DFT results

Calculations on ZrTiO4 in Cmmm (-2% biaxial strain in the (001) plane) with DFT-HSE06 yield a theoretical lowest direct bandgap of 3.852 eV. In experiments on unstrained ZrTiO4 (alloy, Pbcn), the band gap is 3.65 eV (diffuse reflectance at room temperature).
With PBE0@PBE, we obtain for Cl₃CsSr in Cm (uniaxial strain ∥ [100]: -0.75%) a theoretical lowest direct bandgap of 7.351 eV.
With TPSS, we obtain for Al₂LaO₆Y in P4/mmm a theoretical lowest direct bandgap of 3.662 eV.
Calculations on Sc2GaN3 in Immm with DFT-PBEsol yield a theoretical lowest direct bandgap of 1.699 eV.
Calculations on Ba₂GaNbO₆ in Pmm2 with DFT-r2SCAN yield a theoretical lowest direct bandgap of 1.916 eV.
Calculations on Re3S4Cl in P-1 (+3% biaxial strain in the (001) plane) with DFT (LDA) yield a theoretical lowest direct bandgap of 1.213 eV.
Calculations on AlN₆Y₅ in P6̄m2 with DFT-HSE06 yield a theoretical lowest direct bandgap of 2.192 eV.
Calculations on 4H-Si with GFN1-xTB (tight binding) yield a theoretical lowest direct bandgap of 1.042 eV. Experiment gives Si (diamond, Fd-3m) a smallest direct gap of 3.4 eV (approximate).
With DFT-HSE06, we obtain for ordered PbS₀.₂Te₀.₈ in I4/mmm (biaxial ε_∥ = +2%, (001) plane) a theoretical lowest direct bandgap of 0.857 eV.
With DFT-HSE06, we obtain for a nanosheet of ordered In₀.₇₅Ga₀.₂₅Te (biaxially strained in plane by +1.5%) a theoretical lowest direct bandgap of 1.726 eV.
With GW (G0W0 from PBEsol), we obtain for InF3 in R-3c a theoretical lowest direct bandgap of 7.481 eV. Experimentally, it has a band gap of 8.2 eV.
Calculations on orthorhombic BaO₃Ti with WC yield a theoretical lowest direct bandgap of 2.866 eV. As measured, BaO3Ti (P4mm) has a smallest direct gap of 3.05 eV (298 K, optical absorption).
Calculations on alpha-quartz SiO2 in P3221 with DFT-PBE yield a theoretical lowest direct bandgap of 5.981 eV. When SiO2 (P42/mnm) is measured, the optical gap is 8.75 eV (single crystal, 290 K, optical absorption threshold).
Calculations on AlNaSTe in Pmm2 with DFT-HSE06 yield a theoretical lowest direct bandgap of 1.325 eV.
With PBE0, we obtain for B2 BrTl a theoretical lowest direct bandgap of 2.967 eV. In experiments on BrTl (Pm-3m), the smallest direct gap is 3.02 eV.
Calculations on CuPt-ordered Ga₀.₅Al₀.₅As in R3m (uniaxial strain ∥ [0001]: -2.25%) with HSE03 yield a theoretical lowest direct bandgap of 1.466 eV.
Calculations on AsBO₄ in P3₁21 (keeping the BPO₄ lattice) with HSE06@PBE yield a theoretical lowest direct bandgap of 6.904 eV.
With HSE06@PBE, we obtain for AsLi₂PS₆ in Cm ((100)-plane biaxial strain: +3%, cell clamped out of plane) a theoretical lowest direct bandgap of 2.886 eV.
With HSE06@PBE, we obtain for AlBGa₂N₄ in P3m1 (at a pressure of 2 GPa) a theoretical lowest direct bandgap of 4.479 eV.
Calculations on WAs2O7 in P21/c (+2.4% biaxial strain in the (010) plane, other dimensions held) with DFT (LDA) yield a theoretical lowest direct bandgap of 2.776 eV.
Calculations on Mg2CdZnO4 in C2/m (+2% biaxial strain in the (100) plane) with DFT-PBEsol yield a theoretical lowest direct bandgap of 1.137 eV.
With GFN1-xTB (tight binding), we obtain for ordered Si₀.₅Ge₀.₅ in R3m (biaxial ε_∥ = +1.6%, (0001) plane) (remark: doubtful: the gap is so narrow that the bands may be crossed or inverted) a theoretical lowest direct bandgap of 0.246 eV.
Calculations on CaCdMg₂Se₄ in Cm (biaxial ε_∥ = +3%, (001) plane) with HSE06@PBE yield a theoretical lowest direct bandgap of 2.569 eV.
Calculations on B20 RuGe in P213 with LAK yield a theoretical lowest direct bandgap of 0.337 eV. As measured, it has a band gap of 0.15 eV (B20 cubic, ceramic, electrical resistivity).
With DFT (LDA), we obtain for Ag5PS4Cl2 in Amm2 (+1.6% biaxial strain in the (010) plane, other dimensions held) a theoretical lowest direct bandgap of 1.538 eV.
Calculations on V2MnCoAs2 in R3m (-4.5% biaxial strain in the (11-20) plane, other dimensions held) with HSEsol yield a theoretical lowest direct bandgap of 0.970 eV.
Calculations on SSeZr in C2/m with HSE06@PBE yield a theoretical lowest direct bandgap of 1.278 eV.
With HSE06@PBE, we obtain for ordered HfSn₀.₅Ge₀.₅O₄ in Cmmm ((001)-plane biaxial strain: +1%, cell clamped out of plane) a theoretical lowest direct bandgap of 3.677 eV.
Calculations on Bi2O3 in R-3c with HSE03 yield a theoretical lowest direct bandgap of 3.391 eV. As measured, Bi2O3 (β, tetragonal, P-421c) has a band gap of 2.58 eV.
With DFT-PBE, we obtain for matlockite (PbFCl) in P4/nmm a theoretical lowest direct bandgap of 3.412 eV. In the lab, PbFCl (P4/nmm) shows a band gap of 5.2 eV (single crystal, reflection spectroscopy).
Calculations on ordered Hf₀.₂₅Zr₀.₇₅O₂ in Amm2 (biaxial ε_∥ = -3%, (001) plane) with HSE06@PBE yield a theoretical lowest direct bandgap of 6.487 eV.
With PBE0@PBE, we obtain for ordered In₀.₂₅Ga₀.₃₇₅Al₀.₃₇₅N in Pm (biaxial ε_∥ = +1%, (100) plane) a theoretical lowest direct bandgap of 3.292 eV.